First-principles data

tetragonal Pb2SeTe(0 0 1) (#129), 12.6-Å-thick slab by HSE06 -> computed direct band gap 1.092 eV; vs experiment: bulk PbSe0.5Te0.5 (alloy, Fm-3m): band gap = 0.3 eV (300 K, optical gap)
monoclinic FrAsSe3 (#4) by sX-LDA -> computed direct band gap 1.854 eV
orthorhombic Ga2BN3(1 0 0) (#44), 5.9-Å-thick slab by vdW-DF2 -> computed direct band gap 2.173 eV
TaAsO5 (P4/n) by r2SCAN -> computed direct band gap 4.424 eV
cubic Fr2PdH6(1 1 0) (#225), 12.8-Å-thick slab by MS1 -> computed direct band gap 4.018 eV
rhombohedral TiSnPtS6 (#146), two-dimensional (2D) nanosheet, layer count 3 by mTASK (remark: doubtful: the cells may differ in a second way, such as a distortion that only some of them made, so their differences needn't come from the stated change) -> computed direct band gap 1.731 eV
CdZn3Te4 (Cm), (010) surface, 8.7 Å film by HSE06 -> computed direct band gap 2.526 eV
tetragonal Cd2SeTe(1 0 0) (#129), 4.2-Å-thick slab by PBEsol -> computed direct band gap 0.509 eV
BiSeBr (P63mc), sheet, 3 layers by r2SCAN+D3(BJ) -> computed direct band gap 1.346 eV; vs experiment: BiSeBr (Pnma): smallest direct gap = 1.54 eV (film, room-temperature photoluminescence peak)
tetragonal MgAg2GeSe4(1 0 0) (#82), 8.9-Å-thick slab by r2SCAN -> computed direct band gap 1.558 eV
Mg2Pb2SnS5 (R-3m), (11-20) surface, 3.9 Å film by HSE06 -> computed direct band gap 2.908 eV
tetragonal BaCa3Se4(1 1 0) (#123), 15.3-Å-thick slab by HSE06 -> computed direct band gap 2.914 eV
tetragonal Ti2Ni2AlBi(1 1 0) (#122), 10.3-Å-thick slab by HSE06 -> computed direct band gap 0.434 eV
hexagonal SrAl2As2(11-20) (#194), 8.0-Å-thick slab by PBEsol+D3(BJ) -> computed direct band gap 0.635 eV
HgZnS2 (R3m), (11-20) surface, 5.9 Å film by HSE06 -> computed direct band gap 2.509 eV
orthorhombic Na5InO4(0 1 0) (#59), 7.6-Å-thick slab by r2SCAN -> computed direct band gap 1.794 eV
monoclinic PbGeI4 (#12), two-dimensional (2D) nanosheet, 1L nanosheet by LDA -> computed direct band gap 2.604 eV
In2GaPSb2 (P3m1), (11-20) surface, 8.7 Å film by HSE06 -> computed direct band gap 1.507 eV
In2Te5 (C2/m) by r2SCAN+D3(BJ)-ATM -> computed direct band gap 1.318 eV
monoclinic AcHO2(1 0 0) (#4), 8.5-Å-thick slab by MS2 -> computed direct band gap 3.531 eV
rhombohedral SrGeF6 (#166) by HSE06 -> computed direct band gap 8.280 eV
tetragonal Al2GeS(1 1 0) (#122), 7.9-Å-thick slab by WC -> computed direct band gap 0.867 eV
orthorhombic KHS (#26) by HSE06 -> computed direct band gap 4.106 eV
GaAlBi2 (R3m), (11-20) surface, 9.0 Å film by HSE06 -> computed direct band gap 0.906 eV
monoclinic In4GaAs4Sb(0 1 0) (#8), 8.6-Å-thick slab by HSE06 -> computed direct band gap 1.502 eV
trigonal NaLiBe2As2 (#164) by sX-LDA -> computed direct band gap 2.209 eV, orientationally averaged effective hole mass (harmonic average) 0.359 m₀
tetragonal SnGe2(0 0 1) (#141), hydrogen-terminated film, 13.5 Å thick by HSE06 -> computed direct band gap 0.830 eV
rhombohedral Ti2Se3(10-11) (#167), 10.3-Å-thick slab by HSE06 -> computed direct band gap 0.394 eV
orthorhombic SrCa3Ge2 (#26) by HSE06 -> computed direct band gap 0.835 eV
Ba2AuSb, slab cut parallel to the (110) plane, ~12 Å thick, indexed on the ordered crystal's axes, outermost Sb replaced by Bi by r2SCAN -> computed direct band gap 0.725 eV
tetragonal Sr4BiTe2Br(1 0 0) (#139), 16.4-Å-thick slab by HISS+SOC -> computed direct band gap 1.391 eV
cubic KNa2P(1 1 0) (#225), 5.1-Å-thick slab by HSE12s -> computed direct band gap 0.514 eV